DFT results

1. Al3 As5 Ga2 (R3m, #160): DFT-PBEsol computed band gap 0.95 eV
2. Mg3SSe2 (P3m1), -0.5% uniaxial strain along [11-20]: SevenNet-l3i5 (machine-learned potential) volume 25.6 Å³/atom
3. Cd2 O4 Sn1 Zn1 (Pmm2, #25): DFT-PBE energy of formation -1.11 eV/atom
4. rock-salt PbTe, pressurized to 1.5 GPa: DFT-PBEsol birefringence (extraordinary less ordinary index) 0.000
5. In2PAs (P-4m2), at 2 GPa: DFT-PBEsol (remark: doubtful: the gap is so narrow that the bands may be crossed or inverted) computed band gap 0.08 eV
6. Pd1 S1 Se1 (Pca21, #29), (001) biaxial strain, ε = +0.8%: rev-vdW-DF2 (remark: doubtful) energy relative to the unstrained cell -0.211 meV/atom
7. trigonal GeSb4Te7, (0001) biaxial strain, ε = +1%: rVV10 volume 33.4 Å³/atom
8. Al2 Ga1 O6 Y1 (R3, #146): SevenNet-l3i5 (machine-learned potential) energy of formation -2.78 eV/atom
9. NaAu4Sb2 (R-3m), on the lattice of NaPt4Sb2: DFT-PBE (remark: doubtful) density of states within about 0.2 eV of the Fermi level 0.295 states/eV per atom
10. Ca1 Hf2 O5 (Cmcm, #63): DFT-PBEsol computed band gap 4.72 eV
11. N3 Sc2 Y1 (I4/mmm, #139), (001) biaxial strain, ε = +1.6%: PET-OMat-S (machine-learned potential) lowest optical phonon at the zone centre (negative if imaginary) 70.16 cm⁻¹
12. Ge3 Pt4 Si1 (I4mm, #107), fixed Ni4SiGe3 cell: DFT-PBE density of states within about 0.2 eV of the Fermi level 0.129 states/eV per atom
13. cubic BaSnO3 (Pm-3m, #221), (110) biaxial strain, ε = +1.2%: DFT-PBE (remark: without LO-TO splitting) top optical phonon 559 cm-1; vs lab value: BaSnO3 (cubic perovskite, Pm-3m): highest zone-centre phonon = 723 cm⁻¹ (single crystal, LO3 mode, flux-grown, far-IR spectroscopy)
14. Ag3 C1 Hf1 (Pm-3m, #221): MACE-MPA-0 (machine-learned potential) (remark: without LO-TO splitting) top optical phonon 406 cm-1
15. cubic BaTiO3: RPBE (remark: doubtful) hole mass (harmonic mean over directions) 1.109 m_e
16. cubic KAlO2: PBEsol+D3 volume 16.0 Å³/atom; vs lab value: KAlO2 (Pbca): volume = 14.35 Å³/atom (diffraction)
17. Br3 Cl3 Cs2 Sn2 (P4mm, #99): PET-OMat-S (machine-learned potential) energy relative to the P-4m2 order -1.395 meV/atom
18. Zn6Se5Te (R3): GLLB-SC mean electron mass 0.13 m_e
19. ThCr2Si2-type ScCo2Si2: DFT-PBEsol resistivity times mean free path, ρλ (along c) 10.12 10⁻¹⁶ Ω m²
20. Ge1 Ru4 Si3 (R3, #146), under uniaxial strain of +1.5% in the [0001] direction: DFT (r2SCAN) energy relative to the unstrained cell 3.069 meV/atom, uniaxial stress, positive in tension 4.906 GPa
21. Mg1 Pb1 S2 (R3m, #160), pressurized to 6 GPa: PBE0@PBE computed band gap 2.21 eV
22. HfZrO4 (P-4m2), +2% uniaxial strain along [100]: PET-OMAD-S (machine-learned potential) volume 11.1 Å³/atom
23. SnSSe, sheet, +2.25% uniaxial strain in its plane, at right angles to a shortest lattice vector: DFT-PBE hole mass (harmonic mean over directions) 0.380 m_e, energy relative to the unstrained cell 3.687 meV/atom, uniaxial stress, positive in tension 1.274 N/m
24. F7 Rb3 Ti1 (P4/mbm, #127), under uniaxial strain of -0.5% in the [100] direction: PET-OMAD-S (machine-learned potential) volume 17.6 Å³/atom; vs lab value: unstrained F7 Rb3 Ti1 (P4/mbm): volume = 18.28 Å³/atom (diffraction)
25. Mo1 N2 Ti1 (P63/mmc, #194): PET-OMAD-S (machine-learned potential) volume 9.6 Å³/atom
26. BiSb7Te12 (R3m), +2% biaxial strain in the (0001) plane: PET-OMAD-S+D3(BJ) (machine-learned potential) volume 30.2 Å³/atom
27. Ag1 Li1 O6 Ta2 (R3, #146): optB88-vdW mean electron mass 0.86 m_e
28. Mg1 O3 Sn2 (P21/m, #11), under uniaxial strain of +2.4% in the [010] direction: PBE+D3(BJ) computed band gap 1.29 eV
29. Al1 I1 Li1 P1 (P63mc, #186), (0001) biaxial strain, ε = +1%: DFT-PBEsol strain normal to the (0001) plane -0.374 %
30. O8 Si1 Sn3 (R-3, #148), (0001) biaxial strain, ε = +0.8%: DFT-PBEsol (remark: without LO-TO splitting) top optical phonon 700 cm-1
31. Al2 Fe1 La3 O9 (Cmmm, #65), (001) biaxial strain, ε = +3%: DFT-PBEsol lattice constant a 5.522 Å, lattice constant b 16.57 Å, lattice constant c 3.724 Å, density 6.536 g/cm³, mean distance to the nearest neighbour 2.050 Å, shortest distance from Fe to its first shell of neighbours 1.862 Å
32. C1 In2 O1 (P4/mmm, #123): MS2 (remark: doubtful) density of states within about 0.2 eV of the Fermi level 0.147 states/eV per atom